DFT results

* zinc-blende ZnS (F-43m), -2% uniaxial strain along [111]: GW (G₀W₀@PBEsol) computed energy band gap 3.27 eV [observed: unstrained ZnS (sphalerite, F-43m): band gap = 3.6 eV (at Γ)]
* rutile VO2 (P42/mnm): PBE a-axis lattice constant 4.588 angstrom, unit-cell edge length c 2.843 angstrom, theoretical density 4.602 g/cm3, average nearest-neighbor distance 1.925 angstrom [observed: a = 4.554, c = 2.856 Å (rutile, high-temperature metallic phase), density = 4.67 g/cm³ (rutile)]
* Ga3B2As4Sb (R3m), -1% biaxial strain in the (0001) plane: PET-OMAD-S (machine-learned potential) strain energy 1.830 meV per atom, ⟨σ_∥⟩ (tension positive) -1.461 GPa
* CdH₂O₂, atomically thin sheet: PET-OMat-S (machine-learned potential) (remark: without LO-TO splitting) highest-frequency Γ mode without LO–TO splitting 3788 cm⁻¹
* AuCuSn2 (P-3m1): PBE a-axis lattice constant 4.310 angstrom, unit-cell edge length c 5.335 angstrom, theoretical density 9.635 g/cm3, average nearest-neighbor distance 2.719 angstrom, shortest Cu–neighbor distance in the first coordination shell 2.668 angstrom, maximum distance from Cu to its first-shell neighbors 2.770 angstrom [observed: a = 4.26, c = 5.269 Å (single crystal, X-ray diffraction)]
* TlTi5S8 (C2/m), +2.4% biaxial strain in the (001) plane: PBEsol near-Fermi-level density of states (DOS, window half-width ≈ 0.4 eV) 0.620 states/eV per atom, strain energy 7.817 meV per atom, ⟨σ_∥⟩ (tension positive) 2.828 GPa
* PtCrTe₄ (P2/m), P = 2 GPa: rev-vdW-DF2 near-Fermi-level density of states (DOS, window half-width ≈ 0.2 eV) 0.367 states/eV per atom, spin polarisation near the Fermi level 14.37 %, maximum site-projected spin moment 2.783 μ_B
* ordered In₀.₁₂₅Ga₀.₁₂₅Al₀.₇₅N (Pm): PBEsol formation energy from the elements -1.18 eV per atom
* Mg₂H₂GeO₅ (Imm2): TPSS (remark: doubtful: it includes the strain energy of another functional's geometry) formation energy from the elements -1.88 eV per atom
* Zr3N2 (R-3c), -1.5% biaxial strain in the (10-10) plane, other dimensions held: SevenNet-l3i5 (machine-learned potential) strain energy 9.043 meV per atom, ⟨σ_∥⟩ (tension positive) -6.783 GPa
* Cd₂AsBr (P3m1): LDA (remark: doubtful: it includes the strain energy of another functional's geometry) formation energy from the elements -0.22 eV per atom
* AlB₃As₄ (P4̄3m), with the lattice vectors of AlB₃P₄: r2SCAN average nearest-neighbor distance 2.061 angstrom, mean As-site bond distance (CN = 4) 2.084 angstrom
* AuPd (Imm2): SCAN (remark: doubtful: the average over energy may be far from the value at the Fermi level itself, and can even change the other way) near-Fermi-level density of states (DOS, window half-width ≈ 0.4 eV) 0.698 states/eV per atom
* TiW₃NbN₅ (P3m1): MACE-MPA-0 (machine-learned potential) (remark: without LO-TO splitting) highest-frequency Γ mode without LO–TO splitting 576 cm⁻¹
* BaSrCoNiO5 (Pmmm), at 2 GPa: PBE a-axis lattice constant 3.753 angstrom, cell length b 5.541 angstrom, unit-cell edge length c 5.562 angstrom, theoretical density 6.067 g/cm3, average nearest-neighbor distance 2.056 angstrom, shortest Ba–neighbor distance in the first coordination shell 2.753 angstrom
* ZnGeN₂ (P2₁/c), +1% uniaxial strain parallel to [100]: HSE06@PBE computed energy band gap 2.75 eV [observed: unstrained ZnGeN2 (Pna21): band gap = 3.2 eV (powder, diffuse reflectance at room temperature)]
* TiVSi4 (Amm2), +1.2% biaxial strain in the (010) plane: PBEsol a-axis lattice constant 3.595 angstrom, cell length b 3.423 angstrom, unit-cell edge length c 13.17 angstrom, theoretical density 4.327 g/cm3, average nearest-neighbor distance 2.476 angstrom, shortest Si–neighbor distance in the first coordination shell 2.398 angstrom
* Pb₂CdTe₃ (P3̄m1): SevenNet-l3i5 (machine-learned potential) min. optical phonon freq. at Γ (imag. as negative) 37.33 cm⁻¹
* MgCdZn2S4 (Pm): HSE06@PBE computed energy band gap 2.93 eV
* GeScSbSe₄ (R3m): vdW-DF-C09 volume 24.3 Å³ per atom
* AlInZn₂O₅ (P6₃/mmc): r²SCAN+rVV10 formation energy from the elements -2.19 eV per atom
* GaInO₃ (P6₃/mmc): r2SCAN m_e* 0.22 m_e
* ZnO (F4̄3m): PBE+D3(BJ) isotropic shear modulus μ (Hill approximation) 38.28 GPa, aggregate Young's modulus Y (VRH) 105.1 GPa, C11 161.6 GPa, C12 124.9 GPa, C44 62.37 GPa [observed: ZnO (P63mc): shear modulus = 44.2 GPa, Young's modulus = 122 GPa (single crystal)]
* ordered PbSe₀.₅Te₀.₅ (P4/mmm): MACE-MPA-0 (machine-learned potential) volume 33.0 Å³ per atom
* InGaAl2O6 (R3): PBEsol m_e* 0.28 m_e
* Sr₂BN₂Br (R3̄m), -2% biaxial strain parallel to (0001): PBEsol computed energy band gap 2.53 eV
* GaPtLi₂ (F4̄3m): PBEsol volume 13.6 Å³ per atom [observed: volume = 13.97 Å³/atom (diffraction)]
* Ge3Si3N8 (Pm), +2.25% biaxial strain in the (001) plane: revPBE computed energy band gap 3.05 eV
* 1T-WTe2 (P-3m1): r2SCAN (remark: doubtful: it includes the strain energy of another functional's geometry) formation energy from the elements 0.14 eV per atom [observed: WTe2 (Pmn21): formation enthalpy = -38 kJ/mol (single crystal, 298.15 K, fluorine combustion calorimetry)]
* ordered Hf₀.₅Zr₀.₅Si₀.₅Ge₀.₅O₄ (I4̄m2): PET-OMat-S (machine-learned potential) volume 11.5 Å³ per atom
* ordered Ta₀.₅Nb₀.₅O₂ (Pmmm), P = 3 GPa: r2SCAN near-Fermi-level density of states (DOS, window half-width ≈ 0.4 eV) 0.380 states/eV per atom
* ordered Ba₀.₅Sr₀.₅TiO₃ (Amm2), +3% (001) biaxial strain, out-of-plane dimension fixed: PBEsol min. optical phonon freq. at Γ (imag. as negative) -213.8 cm⁻¹, mean electronic dielectric constant ε_∞ 5.936, polarization-averaged long-wavelength refractive index 2.436 [observed: Ba0.5Sr0.5TiO3 (alloy, Pm-3m): electronic permittivity = 5.43 (298 K, square of refractive index, film deposited at 25% OMR, refractive index squared), refractive index = 1.97 (film, at 800 nm)]